TaPt6Sn (space group P4/mmm), -4.5% biaxial strain in the (001) plane, other dimensions held
functional: OFR2
electronic density of states near the Fermi level (within about 0.2 eV): 0.545 states/eV per atom
E_strained − E_unstrained: 130.6 meV per atom
mean biaxial stress (tension positive): -33.03 GPa

Bi1 Lu1 O2 (space group R-3m, no. 166)
functional: SCAN
electronic density of states near the Fermi level (within about 0.2 eV): 0.115 states/eV per atom

Al1 Rh2 Ta1 (space group P4/mmm, no. 123), [110] axis strained uniaxially by -1%
functional: BEEF-vdW
electronic density of states near the Fermi level (within about 0.2 eV): 0.527 states/eV per atom
average Fermi velocity: 5.696 10⁵ m/s
E_strained − E_unstrained: 1.035 meV per atom
longitudinal stress in uniaxial tension (+) or compression (−): -2.199 GPa

L12 CrPt3 (space group Pm-3m, no. 221), ε_biax = +3% in the (110) plane
functional: DFT (PBEsol)
electronic density of states near the Fermi level (within about 0.2 eV): 1.264 states/eV per atom
average Fermi velocity: 3.041 10⁵ m/s
spin polarization ratio near the Fermi energy: 57.10 %
max. atomic spin moment m_s: 2.736 Bohr magnetons
spin-orbit-induced magnetic anisotropy energy (positive for an easy axis): 0.590 meV per atom
E_MCA/V (easy axis positive): 6.322 MJ/m³
experiment: unstrained CrPt3 (Pm-3m): ordered moment 2.88 μB (for Cr, polarized neutron diffraction)

C1 Fe2 La1 Si2 Y1 (space group Cm, no. 8)
functional: r2SCAN+SOC
electronic density of states near the Fermi level (within about 0.2 eV): 0.413 states/eV per atom

Ba1 La1 P2 Pd2 (space group P-3m1, no. 164)
functional: HSE06 hybrid DFT
electronic density of states near the Fermi level (within about 0.2 eV): 0.185 states/eV per atom

Mn1 Ti1 W1 (space group I4mm, no. 107), +2% (110) biaxial strain, out-of-plane dimension fixed
functional: SCAN
electronic density of states near the Fermi level (within about 0.2 eV): 0.422 states/eV per atom
average Fermi velocity: 5.229 10⁵ m/s

Zr2Mo2C3 (space group R-3m)
functional: DFT (PBEsol)
electronic density of states near the Fermi level (within about 0.2 eV): 0.422 states/eV per atom

Ge3SSe3Te2 (space group P3m1), -1.2% biaxial strain in the (0001) plane
functional: HSE06+D3(BJ)
electronic density of states near the Fermi level (within about 0.2 eV): 0.393 states/eV per atom

Al2 Ir2 Mn1 Pd1 Ti2 (space group P-4m2, no. 115), +2.4% (001) biaxial strain, out-of-plane dimension fixed
functional: DFT (PBEsol)
electronic density of states near the Fermi level (within about 0.2 eV): 0.365 states/eV per atom
mean biaxial stress (tension positive): 10.09 GPa

orthorhombic SrCuO2, [001]–[100] shear strain: +3.38%
functional: r2SCAN meta-GGA
electronic density of states near the Fermi level (within about 0.2 eV): 0.169 states/eV per atom
E_strained − E_unstrained: 1.858 meV per atom
shear component of the stress tensor: 1.226 GPa

Ge1 La1 Ru2 (space group Cmcm, no. 63)
functional: OFR2
electronic density of states near the Fermi level (within about 0.2 eV): 0.682 states/eV per atom

Co1 Ru7 W2 (space group P3m1, no. 156)
functional: HSEsol
electronic density of states near the Fermi level (within about 0.2 eV): 0.596 states/eV per atom
spin polarization ratio near the Fermi energy: -0.65 %
max. atomic spin moment m_s: 1.988 Bohr magnetons

CoAg2Cu2 (space group I4/mmm), +2% biaxial strain in the (001) plane, other dimensions held
functional: mTASK
electronic density of states near the Fermi level (within about 0.2 eV): 0.370 states/eV per atom
spin polarization ratio near the Fermi energy: -32.27 %
max. atomic spin moment m_s: 2.038 Bohr magnetons

Nb6AlSnC2 (space group Fm-3m)
functional: SOGGA
electronic density of states near the Fermi level (within about 0.2 eV): 1.438 states/eV per atom

Nb6 Ta1 Zr1 (space group Amm2, no. 38), [001]–[010] shear strain: +2.4%
functional: r2SCAN meta-GGA
electronic density of states near the Fermi level (within about 0.2 eV): 1.429 states/eV per atom
E_strained − E_unstrained: 0.735 meV per atom
shear component of the stress tensor: 0.527 GPa

Al2 Co1 Ru1 (space group P4/mmm, no. 123), at the lattice parameters of FeCoAl2
functional: WC
electronic density of states near the Fermi level (within about 0.2 eV): 0.591 states/eV per atom
average Fermi velocity: 4.234 10⁵ m/s
max. atomic spin moment m_s: 0.000 Bohr magnetons

Cu2 Mg1 Zn6 (space group C2/m, no. 12), at the lattice parameters of MgAu2Zn6
functional: HSE06 hybrid DFT
electronic density of states near the Fermi level (within about 0.2 eV): 0.263 states/eV per atom

As1 Cr1 S4 (space group C2/m, no. 12), initialized in form 2 of C2/m
functional: rVV10
electronic density of states near the Fermi level (within about 0.2 eV): 0.541 states/eV per atom
spin polarization ratio near the Fermi energy: 28.44 %
max. atomic spin moment m_s: 2.203 Bohr magnetons
total energy with respect to the C2/m structure (form 1): -30.83 meV per atom

RuAu3Al4 (space group P4/mmm)
functional: DFT-LDA
electronic density of states near the Fermi level (within about 0.2 eV): 0.396 states/eV per atom

Pd3 Rh2 (space group R-3m, no. 166), [1-100] axis strained by +1.6%, remaining dimensions unchanged
functional: TPSS
electronic density of states near the Fermi level (within about 0.2 eV): 1.763 states/eV per atom

Ba1 Fe1 O6 Rh1 (space group P312, no. 149)
functional: PBEsol+SOC
remark: doubtful
electronic density of states near the Fermi level (within about 0.2 eV): 0.289 states/eV per atom
max. atomic spin moment m_s: 1.795 Bohr magnetons
magnitude of the largest atomic orbital magnetic moment: 0.015 Bohr magnetons

Rh1 V7 (space group I4/mmm, no. 139), ε_biax = -1% in the (001) plane
functional: rMS-RPBEl
remark: doubtful: the average over energy may be far from the value at the Fermi level itself, and can even change the other way
electronic density of states near the Fermi level (within about 0.2 eV): 0.894 states/eV per atom

Al5 Pt1 Ti4 (space group P4/m, no. 83), [001] axis strained uniaxially by +2.4%
functional: vdW-DF-C09
electronic density of states near the Fermi level (within about 0.2 eV): 0.601 states/eV per atom